First-principles data

| compound | space group | system | method | remark | result | experiment |
|---|---|---|---|---|---|---|
| GeSi | Cm | - | HSE06 hybrid DFT | - | theoretical smallest direct gap 1.569 eV | - |
| Li2MgCd | Fm-3m | - | MS2 | - | V/N 18 Å3/atom | - |
| C$_5$Ge$_6$Si | Cm | - | DFT-LDA | doubtful: it includes the strain energy of another functional's geometry | ΔE$_f$ 0.7 eV atom⁻¹ | - |
| BaCu$_2$O$_4$Sr | Amm2 | - | MACE-MPA-0 (machine-learned potential) | without LO-TO splitting | ω$_{max}$(Γ) 557 cm⁻¹ | - |
| hafnium zirconate | Cmmm | (001) in-plane biaxial strain of +0.5% | GGA-PBE | - | lowest zone-center optical phonon frequency (negative if imaginary) 106.6 cm⁻¹; orientationally averaged electronic relative permittivity ε$_r$,∞ 4.859; static refractive index n(0) averaged over directions 2.204 | - |
| C$_3$Ge$_5$ | Cm | (001) in-plane biaxial strain of +3% | GGA-PBEsol | - | V/N 15 Å3/atom | - |
| InCrBr3 | P21/c | -1.5% biaxial strain in the (001) plane, other dimensions held | DFT-LDA | - | max. atomic spin moment m$_s$ 4.050 μ_B | - |
| F$_6$Sn$_2$Zn | Immm | - | PET-MAD-S 1.6 (machine-learned potential) | - | ΔE$_f$ -2.4 eV atom⁻¹ | - |
| C15 HfNi$_2$ | Fd$\bar{3}$m | - | GGA-PBE | - | V/N 14 Å3/atom | volume = 13.72 Å³/atom (diffraction) |
| germanium(IV) oxide | Cc | +1.5% (001) biaxial strain, out-of-plane dimension fixed | HSE06@PBE | - | theoretical energy gap 5.1 eV | unstrained GeO2 (rutile, P42/mnm): band gap = 4.68 eV |
| Cl$_3$Cs$_2$Cu$_2$I$_3$ | Cm | - | HSEsol | - | magnetic moment per atom 0.2 Bohr magnetons per atom | - |
| CHf$_2$N | Pmmm | - | optB86b-vdW | - | D(E) averaged from about 0.4 eV below to about 0.4 eV above E$_F$ 0.223 states/eV per atom | - |
| In3GaS6 | R3 | +1.5% biaxial strain in the (0001) plane | revTPSS | - | theoretical energy gap 0.4 eV | - |
| CoCu$_2$Ni | Cmmm | - | LDA (VWN) | - | magnetic moment per atom 0.5 Bohr magnetons per atom | - |
| GaNi$_6$Si | P4/mmm | uniaxial strain ∥ [110]: +2% | r2SCAN meta-GGA | - | D(E) averaged from about 0.2 eV below to about 0.2 eV above E$_F$ 0.891 states/eV per atom | - |
| C$_2$TaZr | R$\bar{3}$m | - | GGA-PBEsol | - | V/N 12 Å3/atom | - |